Simulation summary

Measurements on AgNiO2 (R-3m) find a volume of 11.45 Å³/atom (diffraction).
Task: estimate the r2SCAN result for AgNiO2 (space group C2/m).
Answer: average volume per atom 11.7 Å³ per atom